| formula | space group | case | theory | remark | result | experiment |
|---|---|---|---|---|---|---|
| SbAsS₃ | Pnma | tin atom occupying an antimony lattice site | the study of a defect (r²SCAN+rVV10, against HSE06's band edges) | - | ΔEf of the defect at midgap under optimal growth conditions for its formation 0.29 eV | - |
| LaOF | F-43m | (331) surface | r²SCAN | - | surface energy 0.82 J m⁻² | - |
| Rh₇Ca₄Sb₆ | Im3̄m | - | r²SCAN | - | calculated band-gap energy 0.00 eV | - |
| SnTa₈ | I4/mmm | - | r²SCAN | - | net magnetization 0.00 Bohr magnetons per atom | - |
| WSn₆La₁₇O₃₆ | P1 | - | r²SCAN | - | E_f -3.06 eV atom⁻¹ | - |
| Sr2Ga2O5 | Pbca | - | an estimate of Ce³⁺'s light (PBEsol ΔSCF and a learned potential's force constants, scaled to measurement) | - | estimated photon energy of 5d → 4f emission from trivalent cerium 2.95 eV | - |
| (110) SnIn₂ZnN₄ surface | I4̄2m | - | r²SCAN | - | surface energy 1.60 J m⁻² | - |
| InZn₂AgTe₄ | I4̄ | carriers: holes | HSE06 with spin-orbit coupling where it matters, at 300 K | - | HSE06 density-of-states hole mass mdh 0.71 mₑ | - |
| LiYGa4 | P-6m2 | along: 0 0 1 | r²SCAN+rVV10 | - | ideal tensile strength σ_ideal 9.5 GPa; tensile strain at maximum stress 14 % | - |
| BiGeTe3 | P-31m | - | HSE06 | - | calculated minimum vertical gap between the valence and conduction bands 0.83 eV; calculated Eg^SOC 0.15 eV | - |
| MgTe | F-43m | interstitial C | r²SCAN+rVV10, against HSE06's band edges | - | donor ionization energy ΔED from the conduction band edge 2.58 eV; acceptor ionization energy ΔEA from the valence band edge 2.17 eV; deepest defect energy level (above the VBM or below the CBM, whichever is closer) 1.16 eV | - |
| Ni₉ScU₂ | R3m | no spin | r²SCAN | - | cell volume per atom 13.2 Å³ per atom | - |
| Ti2SnSi3 | C2221 | - | r²SCAN | - | cell volume per atom 15.8 Å³ per atom | - |
| (311) spinel Fe₂CdO₄ surface | Fd3̄m | - | r²SCAN+U | - | valence band maximum below the vacuum level 5.32 eV | - |
| Mn₃Co₂O₈ | Pmn2₁ | - | r²SCAN+U | - | E_f -1.72 eV atom⁻¹ | - |
| K3GdBr6 | C2 | (001) surface | r²SCAN+rVV10 | may be polar | surface energy 0.31 J m⁻² | - |
| TaZrC₂ | R3̄m | - | r²SCAN | - | elongation of the crystal's equilibrium form 1.01; Wulff shape flatness 1; Wulff area fraction of the main facet family 100 %; average surface energy of the equilibrium crystal shape 1.665 J m⁻²; nanoparticle formation energy (size 5 nm) -0.712 eV atom⁻¹; equilibrium crystal shape (ECS) sphericity Ψ 0.81 | - |
| Ta₃NaO₈ | Ibam | - | r²SCAN | - | E_f -3.02 eV atom⁻¹ | - |
| AlGaZnO₄ | P4₁22 | - | r²SCAN | - | volumetric mass density 5.44 g/cm^3; cohesive energy (E_coh) 5.20 eV atom⁻¹ | - |
| Zn₃Fe₅ | R3̄m | - | r²SCAN | - | E_f 0.04 eV atom⁻¹ | - |
| (010) Ti₁₁O₁₈ surface | P1 | - | r²SCAN | - | surface energy 1.19 J m⁻² | - |
| L12 ScPt3 | Pm-3m | (221) surface | r²SCAN | - | surface energy 2.14 J m⁻² | - |
| In₂Ni₂Sc | P3̄m1 | - | r²SCAN | - | bulk modulus 108 GPa | - |
| MoHf₂O₆ | P1̄ | - | r²SCAN+U | - | volumetric mass density 9.06 g/cm^3; signed distance to the hull of all other phases (positive above) 76 meV/atom | - |
| TiO₂-II | - | - | r²SCAN+rVV10 | - | E_f -3.38 eV atom⁻¹ | TiO2 (phase not stated): formation enthalpy = -944.7 kJ/mol (298 K) |
| Pt₃Fe₅ | Cmmm | - | r²SCAN | - | net magnetization 2.06 Bohr magnetons per atom | - |
| CuMg7Sc16O32 | P-43m | (100) surface | r²SCAN | may be polar | surface energy 1.24 J m⁻² | - |
| (011) AuCu II surface | - | - | RPBE | - | surface energy 0.91 J m⁻² | - |
| ScZr3C3O | Amm2 | (102) surface | PET-MAD, on structures that it relaxed and DFT didn't | on the second side of (102), next to C and Zr | H₂ dissociation barrier starting from the gas-phase molecule, with energies and relaxed structures from a machine-learned interatomic potential 0.19 eV; activation energy for H₂* dissociation (ML potential energies and geometries) 0.37 eV; MLIP transition-state energy for H₂ dissociation on MLIP-relaxed structures 0.19 eV; co-adsorption energy of neighbouring H₂ fragments from a machine-learning interatomic potential at its own optimised geometries -0.50 eV | - |
| (130) ordered In₀.₂Al₀.₈Sb surface | I4̄ | - | r²SCAN | - | surface energy 0.69 J m⁻² | - |
| SnNi₁₅Fe₄ | P4/mmm | - | r²SCAN | - | elastic shear modulus 99 GPa; Young's modulus E 256 GPa | - |
| (001) GaSr₂O₃Br surface | P4/nmm | - | r²SCAN | - | electron affinity (semilocal DFT) 3.94 eV; ionisation potential from a semi-local functional 6.89 eV | - |